Computed values

Compound  Symmetry  System  Theory  Remark  Result  observed
MgPb3Se2Te2  Cmmm, orthorhombic  -  LDA  -  theoretical minimum direct band gap 0.293 eV  -
AuSnBi  P-43m  -  r2SCAN  -  volume 27.2 Å3/atom  -
Ru6PtNi2  P-3m1  at 3 GPa  r2SCAN  -  unit-cell edge length a 2.658 Å; c 19.25 Å; calculated density 12.95 g/cm3; avg. NN distance r_NN 2.590 Å; shortest Ru–neighbor distance in the first coordination shell 2.576 Å; maximum distance from Ru to its first-shell neighbors 2.789 Å  -
PtSn4-type IrSn4  -  uniaxial [001] strain of -2%  PET-OMat-S (machine-learned potential)  -  volume 23.6 Å3/atom  unstrained IrSn4 (I41/acd): volume 22.66 Å³/atom (diffraction)
AlB2-type CrB2  -  -1% (0001) biaxial strain  vdW-DF2  -  N(E) within ~0.2 eV of E_F 0.645 states/eV per atom; average Fermi velocity 3.224 10⁵ m/s; spin polarization near the Fermi level 28.52 %; largest atomic spin magnetic moment 0.954 Bohr magnetons; elastic strain energy 2.926 meV/atom; average of the two in-plane principal stresses (tension taken as positive) -6.308 GPa  unstrained CrB2 (hexagonal C32 (AlB2-type), P6/mmm): ordered moment 0.5 μB (single crystal, for Cr, neutron scattering)
pyrite-type PtP2  Pa-3  -  PET-MAD-S 1.6 (machine-learned potential)  -  volume 15.7 Å3/atom  volume 15.40 Å³/atom (diffraction)
BeHg2SSe2  Imm2  -  LMBJ  -  effective mass of electrons 0.13 m_e  -
ordered GaSe0.25S0.75  Cmmm, orthorhombic  -  r2SCAN  -  calculated density 5.115 g/cm3; avg. NN distance r_NN 2.606 Å; unit-cell edge length a 7.523 Å; b lattice parameter 10.46 Å; c 3.747 Å; average distance from the Ga site to its 6 nearest neighbors 2.641 Å  -
MgHf3N  Pm-3m, cubic  -  MS0  -  N(E) within ~0.2 eV of E_F 0.555 states/eV per atom  -
V3WCo4Ge4  Pm  -  PBEsol  -  enthalpy of formation -0.31 eV/atom  -
LiVNO  Pmmn, orthorhombic  -  PBEsol  -  lowest optical phonon frequency at Γ (imaginary shown as negative) 201.2 1/cm  -
CsRb3Pd2H8  P-4, tetragonal  under 4 GPa pressure  HSE06  -  volume 18.3 Å3/atom  -
AlB2N3  P63/m  -  r2SCAN+rVV10  -  volume 10.3 Å3/atom  -
MgMn7S4Se4  P3m1, trigonal  -  PET-OMat-S (machine-learned potential)  not the ground state  Hill-averaged shear modulus G_H 16.90 GPa; Young's modulus E in the Hill approximation 45.66 GPa; single-crystal elastic constant C11 73.63 GPa; single-crystal elastic constant C12 37.62 GPa; single-crystal elastic constant C13 39.58 GPa; single-crystal elastic constant C33 80.42 GPa  -
RhNiAl  Fmmm  -  PBEsol  -  enthalpy of formation -0.24 eV/atom  -
ScCoNiGe2  I-4m2, tetragonal  -  PBEsol  -  enthalpy of formation -0.60 eV/atom  -
monoclinic Bi2O3  -  under uniaxial strain of +2% in the [100] direction, other dimensions fixed  r2SCAN  -  avg. NN distance r_NN 2.159 Å; shortest Bi–neighbor distance in the first coordination shell 2.131 Å; maximum distance from Bi to its first-shell neighbors 2.867 Å  -
PtC2O4  P21/c  -  PBEsol  -  hole effective mass (harmonic mean over directions) 1.561 m_e; median photon energy hν for optical transitions 5.926 eV  -
InGa3P3Sb  P3m1, trigonal  -  r2SCAN  without LO-TO splitting  highest phonon wavenumber at q = 0 (without LO–TO splitting) 365 1/cm  -
YbHg2P2  P-3m1  -  PBEsol  doubtful  avg. NN distance r_NN 2.655 Å; c 6.739 Å  -
Ga5InN6  P2/m, monoclinic  -  r2SCAN  -  average distance from the Ga site to its 6 nearest neighbors 2.138 Å  -
YHgSTe  R-3m, rhombohedral  -  rev-vdW-DF2  -  enthalpy of formation -1.12 eV/atom  -
C6H4Br2O2Se  Pc, monoclinic  under 1 GPa pressure  HSE06+D3(BJ)  -  volume 12.9 Å3/atom  C6H4Br2O2Se (Pc) at ambient pressure: volume 13.96 Å³/atom (120 K, diffraction)
MgLa3Mn  Pm-3m, cubic  -  r2SCAN  -  N(E) within ~0.2 eV of E_F 1.222 states/eV per atom  -